compound; space group; system; lab value; functional; remark; result
monoclinic AlIn3N4 (aluminum indium nitride); No. 8; biaxially strained by -2.25% in the (010) plane; -; DFT (r2SCAN); -; "hole mass (harmonic mean over directions) 1.461 m_e; energy relative to the unstrained cell 12.49 meV/atom; mean in-plane stress, positive in tension -6.022 GPa"
orthorhombic Ti8BiO7 (titanium bismuth oxide); No. 65; +2.4% biaxial (001) strain at constant perpendicular cell length; -; DFT-PBE; -; calculated band gap 0.00 eV
NbMoAl10; R-3; -2% uniaxial strain along [0001]; -; PET-OMat-S (machine-learned potential); -; volume 15.8 Å³ per atom
monoclinic Al7P3As4; No. 5; biaxially strained by -1% in the (001) plane; -; DFT-PBE; doubtful; mean electron effective mass 0.33 electron masses
trigonal Al2NP; No. 156; +2.4% biaxial (0001) strain at constant perpendicular cell length; -; DFT-PBEsol; -; "energy relative to the unstrained cell 13.48 meV/atom; mean in-plane stress, positive in tension 5.809 GPa"
Co2Pd2Ni; R3m; -; -; PET-OMat-S (machine-learned potential); -; "shear modulus (Hill average) 75.05 GPa; Young's modulus (Hill average) 198.2 GPa; elastic constant C11 313.1 GPa; elastic constant C12 136.2 GPa; elastic constant C13 110.2 GPa; elastic constant C33 315.4 GPa"
tetragonal Sr2FeTaO6 (strontium iron tantalum oxide); No. 123; -; -; SevenNet-l3i5 (machine-learned potential); -; "shear modulus (Hill average) 87.38 GPa; Young's modulus (Hill average) 219.7 GPa; elastic constant C11 313.0 GPa; elastic constant C12 88.91 GPa; elastic constant C13 83.37 GPa; elastic constant C33 233.4 GPa"
trigonal Fe3Co4Ni2Si3 (iron cobalt nickel silicide); No. 164; biaxially strained by +2% in the (0001) plane; -; DFT-PBE; -; "density of states within about 0.4 eV of the Fermi level 0.857 states/eV per atom; spin polarisation near the Fermi level -50.36 %; largest spin moment on one atom 2.805 μB; energy relative to the unstrained cell 7.641 meV/atom; mean in-plane stress, positive in tension 5.996 GPa"
tetragonal Mn6CuAlC2 (manganese copper aluminum carbide); No. 123; -; -; DFT (r2SCAN); -; "density of states within about 0.2 eV of the Fermi level 0.428 states/eV per atom; spin polarisation near the Fermi level -13.70 %; largest spin moment on one atom 2.966 μB"
HfZrSe2Te2; -; sheet, +2.4% biaxial strain in its plane; -; DFT (LDA); doubtful; work function 4.97 eV
trigonal Al2AsSb; No. 156; -; -; GW (G0W0 from PBE); -; calculated band gap 1.26 eV
cubic CsCdCl3; -; -; -; DFT-PBE; -; hole mass (harmonic mean over directions) 0.579 m_e
cubic NiPdRh4S8 (nickel palladium rhodium sulfide); No. 216; biaxially strained by -1.2% in the (001) plane; -; DFT-PBE; -; "density 5.857 g/cm³; mean distance to the nearest neighbour 2.295 Å; shortest distance from Rh to its first shell of neighbours 2.360 Å; longest distance from Rh to its first shell of neighbours 2.400 Å; strain normal to the (001) plane 1.421 %"
orthorhombic Fe3Pt4Ni5 intermetallic; No. 38; biaxially strained by +3% in the (010) plane; -; DFT-PBEsol; -; "lattice constant a 3.777 Å; lattice constant b 15.24 Å; lattice constant c 5.355 Å; density 13.37 g/cm³; mean distance to the nearest neighbour 2.517 Å; shortest distance from Ni to its first shell of neighbours 2.475 Å"
tetragonal LuTaN2F2; No. 115; -; -; HSE06@PBE; -; calculated smallest direct gap 3.785 eV
orthorhombic BaWO4 (barium tungsten oxide); No. 63; -; BaWO4 (tetragonal, I41/a): density = 6.35 g/cm³; DFT (r2SCAN); -; "lattice constant a 3.965 Å; lattice constant b 14.48 Å; lattice constant c 5.944 Å; density 7.494 g/cm³; mean distance to the nearest neighbour 2.018 Å; shortest distance from W to another atom 1.812 Å"
orthorhombic TaVP2 (tantalum vanadium phosphide); No. 44; -; -; DFT-PBE; -; mean Fermi velocity 2.561 10⁵ m/s
MgCd4Zn3O8; Pm; +1.2% uniaxial strain along [001]; -; SevenNet-0 (machine-learned potential); -; "energy relative to the unstrained cell 0.504 meV/atom; uniaxial stress, positive in tension 0.937 GPa"
La2CuIn; P4/mmm; -; -; DFT-PBE; -; "density 6.835 g/cm³; mean distance to the nearest neighbour 3.247 Å; lattice constant a 3.744 Å; lattice constant c 7.906 Å; mean distance from the In site to its 14 nearest neighbours 3.594 Å"
BaMn2As2; I4/mmm; spins alternating (110) planes; -; AM05; doubtful: it includes the strain energy of another functional's geometry; energy relative to the ferromagnetic start -27.97 meV per Mn atom
BaSr2Mn10O17; R-3m; -; -; PBE+U; -; largest spin moment on one atom 4.460 μB
Mg3ZnO4; Pm-3m; -; -; MACE-MPA-0 (machine-learned potential); -; "longitudinal speed of sound in a polycrystal 8.218 km/s; transverse speed of sound in a polycrystal 4.826 km/s; elastic Debye temperature 744.5 K"
orthorhombic ZrNb2N3 (zirconium niobium nitride); No. 71; -; -; BLYP; -; density of states within about 0.2 eV of the Fermi level 0.400 states/eV per atom
trigonal Co3PdMn2 intermetallic; No. 156; -; -; DFT-PBE; doubtful: the cell isn't fully relaxed; volume 11.7 Å³ per atom
tetragonal ZrTi2N3 (zirconium titanium nitride); No. 139; -3% uniaxial deformation along [100]; -; DFT-PBEsol; -; "lattice constant c 13.05 Å; density 6.268 g/cm³; mean distance to the nearest neighbour 2.082 Å; shortest distance from Zr to its first shell of neighbours 2.157 Å; longest distance from Zr to its first shell of neighbours 2.218 Å; mean transverse strain 0.770 %"
trigonal Pr2O3 (praseodymium oxide); No. 164; -; Pr2O3 (P321): volume = 15.40 Å³/atom (diffraction); DFT (r2SCAN); -; volume 15.2 Å³ per atom
monoclinic SnSiO4; No. 5; -; -; HSE06@PBE; -; calculated smallest direct gap 4.140 eV
hexagonal Ba4OBr6; No. 186; -1.5% uniaxial deformation along [0001]; unstrained Ba4OBr6 (P63mc): a = 10.301 Å (single crystal, 173 K, single-crystal X-ray diffraction); DFT-PBE; -; "lattice constant a 10.55 Å; lattice constant c 7.956 Å; density 4.520 g/cm³; mean distance to the nearest neighbour 2.987 Å; shortest distance from O to its first shell of neighbours 2.553 Å; longest distance from O to its first shell of neighbours 2.575 Å"
NbWS4; -; sheet; -; DFT-PBEsol; -; "mean distance to the nearest neighbour 2.411 Å; height between the outermost atoms 3.130 Å; lattice constant a 3.231 Å; lattice constant b 5.611 Å; mean distance from the S site to its 3 nearest neighbours 2.427 Å"
tetragonal Na4MgTe2Cl2; No. 139; -0.75% uniaxial deformation along [110]; -; DFT-PBE; -; calculated smallest direct gap 1.317 eV
orthorhombic In2B3P5; No. 44; -; -; PBE+D3; -; formation energy -0.09 eV per atom
SnZnSSe; -; sheet, +2% uniaxial strain in its plane, at right angles to a shortest lattice vector; -; DFT-PBEsol; -; "lattice constant a 3.903 Å; lattice constant b 4.684 Å; mean distance to the nearest neighbour 2.399 Å; height between the outermost atoms 2.606 Å; shortest distance from S to its first shell of neighbours 2.278 Å; longest distance from S to its first shell of neighbours 2.278 Å"